Formula	Symmetry	expt.	Method	Result
Cu3Pt2IrMn2	P4/mmm	-	r2SCAN	volume per atom 13 Å³/atom
PbHgPdBa5	Fmmm	-	r2SCAN	volume per atom 41 Å³/atom
Bi2O2Se	I4/mmm	-	an optimally tuned hybrid (PBE-based, with a spin-orbit correction)	theoretical Eg,dir − Eg,fund (OT hybrid functional) 0.90 eV
ZnNa2SiO4	Pc	-	HSE06	theoretical energy gap 5.1 eV
Co2I3Cl	P21	-	r2SCAN+rVV10	largest atomic magnetic moment 2.36 μ_B; spontaneous magnetization 0.00 T; energy change from FM to the most stable non-FM ordering -48 meV per magnetic atom
PtV3	Pm-3m	-	PBE	ΔEf -0.2 eV atom⁻¹
rocksalt NbC	Fm-3m	-	r2SCAN	net magnetic moment μ 0.0 μB per atom
AuLiCs2I6	I4/mmm	-	r2SCAN+rVV10	volume per atom 41 Å³/atom
HBr phase III	-	volume = 23.36 Å³/atom (diffraction)	r2SCAN+rVV10	volume per atom 21 Å³/atom
Tc2ReO6	P21	-	r2SCAN	largest atomic magnetic moment 0.96 μ_B; spontaneous magnetization 0.11 T; magnitude of the spin polarization at the Fermi level 63 %; energy change from FM to the most stable non-FM ordering -57 meV per magnetic atom
MgZrF6	P42/mcm	-	r2SCAN	theoretical energy gap 7.0 eV
AcAsTe	Pnma	-	r2SCAN+rVV10	ρ_calc 7.66 g/cc; energy relative to the most stable decomposition products -29 meV per atom; crystal binding energy relative to isolated atoms 4.64 eV atom⁻¹
NbLiN2	P63/mmc	-	r2SCAN+rVV10	net magnetic moment μ 0.0 μB per atom
Sr2FeRhO6	P4/mmm	-	r2SCAN	ρ_calc 6.07 g/cc; energy relative to the most stable decomposition products 24 meV per atom; crystal binding energy relative to isolated atoms 5.12 eV atom⁻¹; electronic DOS g(EF) 0.27 per eV per atom
LaOsGe	P4/nmm	-	PBE	net magnetic moment μ 0.0 μB per atom
Ti2NbB6	P6/mmm	-	PBE	net magnetic moment μ 0.0 μB per atom